Computed values

| Compound | Symmetry | Case | Functional | Result | measured |
|---|---|---|---|---|---|
| Cu-Au compound Cu5Au | C2/m | - | PBEsol | density 11.51 g/cm³; mean distance to the nearest neighbour 2.557 Å; lattice constant a 4.495 Å; lattice constant c 4.467 Å; β of the conventional cell 109.2 °; mean distance from the Au site to its 12 nearest neighbours 2.607 Å | - |
| β-ErH2 | - | (110)-plane biaxial strain: +1% | LDA+U | volume 11.2 Å³ per atom | unstrained ErH2 (Fm-3m): volume = 11.20 Å³/atom (diffraction) |